crystal & space group & case & functional & result & measured \\
\hline
tetragonal As₂Zn₃ & P4₂/nmc, tetragonal & - & PBE & volume per atom 21.2 A^3/atom & volume 20.33 Å³/atom (diffraction) \\
monoclinic B₄C & Cm, monoclinic & - & HSE06 & ΔH_f -0.12 eV/atom & B4C (R-3m): formation enthalpy -71.1 kJ/mol (298.15 K) \\
cubic SrF2 & Fm-3m & - & LDA & shear modulus (isotropic average) 37.9 GPa; polycrystalline Young's modulus E 99.0 GPa; polycrystalline Poisson's ratio ν 0.307; elastic modulus C11 140 GPa; elastic modulus C12 58.0 GPa; elastic modulus C13 58.0 GPa & shear modulus 35 GPa (cubic, 293 K, polycrystal average from single-crystal data), Young's modulus 89.91 GPa (single crystal), Poisson's ratio 0.29 (cubic, polycrystal, 293 K), C11 124 GPa, C12 43.05 GPa (fluorite, single crystal, 300 K, ultrasonic) \\
delta-H₂Ti & Fm3̄m, cubic & - & r²SCAN0 & total magnetic moment per atom 0.10 μ_B/atom & - \\
trigonal SSeZr & P3m1, trigonal & structure from r2SCAN with the rVV10 vdW correction & PBE0 & calculated smallest direct band-gap energy E_g,dir 2.69 eV & - \\
hexagonal WC & P-6m2 & - & r²SCANh & ΔH_f -0.18 eV/atom & formation enthalpy -9.1 kcal/mol (hexagonal) \\
trigonal F₆Rb₂Zr & P3̄m1, trigonal & - & RPBE & ΔH_f -3.33 eV/atom & - \\
α-P₂Zn₃ & - & using the r²SCAN-relaxed structure & evGW0 & calculated smallest direct band-gap energy E_g,dir 1.29 eV & band gap 1.5 eV (300 K, direct) \\
orthorhombic SiTh & Pnma, orthorhombic & - & r²SCAN-L & volume per atom 24.4 A^3/atom & volume 24.08 Å³/atom (diffraction) \\
cubic O₃Sc₂ & - & - & LAK & volume per atom 12.1 A^3/atom & volume 11.92 Å³/atom (diffraction) \\
orthorhombic BNi₃ & Pnma, orthorhombic & - & r²SCAN-L & a-axis lattice constant 5.181 Å; cell parameter along the b axis 6.603 Å; lattice constant c 4.378 Å & a = 5.227, b = 6.613, c = 4.39 Å (powder XRD, on the paper's own axes) \\
orthorhombic BaEr₂O₅Zn & Pnma, orthorhombic & - & revPBE & high-frequency dielectric constant ε_∞ 4.48 & - \\
spinel CdCr₂S₄ & Fd3̄m, cubic & - & vdW-DF2 & total magnetic moment per atom 0.86 μ_B/atom & saturation moment per atom 0.8571 μB \\
cubic B₁₂Zr & Fm3̄m, cubic & - & r²SCAN+rVV10 & shear modulus (isotropic average) 218 GPa; polycrystalline Young's modulus E 502 GPa; polycrystalline Poisson's ratio ν 0.153; elastic modulus C11 452 GPa; elastic modulus C12 135 GPa; elastic modulus C13 135 GPa & C11 443 GPa (low-temperature measurement), C12 129 GPa (low-temperature measurement) \\
Heusler Co₂MnSn & - & - & r²SCAN, corrected for spin-orbit coupling & ΔH_f -0.13 eV/atom & formation enthalpy -62.41 kJ/mol (powder, 298 K, high-temperature direct synthesis calorimetry) \\
wolframite-type FeO₄W & - & - & revPBE & ΔH_f -1.63 eV/atom & formation enthalpy -276 kcal/mol (298 K) \\